Simulation summary

Q: What does HSE06 give for GdY7Si8O28 (P2)?
A: The theoretical Eg is 6.55 eV.

Task: estimate the HSE06 result for Cl1 O2 Ta1 (Cmcm).
Answer: theoretical Eg 3.77 eV

Q: What does HSE06 give for As2 Cd1 N2 Th2 Zn1 (R-3m)?
A: The theoretical Eg is 1.14 eV.

Task: estimate the HSE06 result for B11 C12 N9 (P-6m2).
Answer: theoretical Eg 1.45 eV

Experiment gives N2 Sr1 Zn2 (P-3m1) a band gap of 1.6 eV (powder).
Q: What does an optimally tuned hybrid with spin-orbit coupling give for N2 Sr1 Zn2 (P-3m1)?
A: The theoretical Eg is 1.54 eV.

Q: What does HSE06 give for Tm3BO6 (Cmc21) (remark: 4f levels left out)?
A: The theoretical Eg is 6.37 eV.

Task: estimate the r2SCAN result for C5 Hf2 Ta1 W2 (P3m1).
Answer: theoretical Eg 0.00 eV

Task: estimate the HSE06 result for Mg1 N2 Ti1 (Pmc2_1).
Answer: theoretical Eg 1.67 eV

Task: estimate the r2SCAN result for Pd4 Sn1 (R-3m).
Answer: theoretical Eg 0.00 eV

Task: estimate the HSE06 result for O4 Ra1 Sc2 (P2_1).
Answer: theoretical Eg 5.11 eV

Task: estimate the HSE06 result for In1 P1 S1 Zn1 (R3m).
Answer: theoretical Eg 1.72 eV

Task: estimate the r2SCAN result for Au1 Ge1 Pd5 (P4/mmm).
Answer: theoretical Eg 0.00 eV

Experimentally, Al0.8In0.2N (alloy, P63mc) has a band gap of 4.24 eV (film, along c, 300 K, spectroscopic ellipsometry).
Q: What does HSE06 give for Al4 In1 N5 (Cmc2_1)?
A: The theoretical Eg is 4.17 eV.

Q: What does HSE06 give for Al17O24(AsO4) (R3)?
A: The theoretical Eg is 2.55 eV.

Q: What does HSE06 give for Be3 Cd1 Po4 (I-42m)?
A: The theoretical Eg is 1.61 eV.

Q: What does r2SCAN+rVV10 give for Hf8 O36 Rb4 Sc1 Y11 (R-3m)?
A: The theoretical Eg is 3.84 eV.

Q: What does HSE06 give for TlBaMg2VO4(PO4)2 (P-3)?
A: The theoretical Eg is 3.79 eV.

Task: estimate the r2SCAN+rVV10 result for Ag1 Cd1 Te3 Zn1 (P-3m1).
Answer: theoretical Eg 0.00 eV

Q: What does r2SCAN+rVV10 give for Ag1 Bi5 Ni4 (Cmcm)?
A: The theoretical Eg is 0.00 eV.

As measured, LuVO4 (I41/amd) has an optical gap of 3.76 eV (at an unstated temperature, by optical absorption, on a single crystal).
Q: What does r2SCAN give for scheelite LuVO4?
A: The theoretical Eg is 2.94 eV.

Q: What does r2SCAN give for Ca6 O9 Sc2 (P-3m1)?
A: The theoretical Eg is 4.20 eV.

Task: estimate the HSE06 result for scheelite-type NaReO4.
Answer: theoretical Eg 5.14 eV

Q: What does r2SCAN+rVV10 give for Cd4 O1 Te3 (I-42m)?
A: The theoretical Eg is 0.30 eV.

Q: What does HSE06+D3 give for Cs8 Pb1 Sn3 Te12 (P1)?
A: The theoretical Eg is 1.31 eV.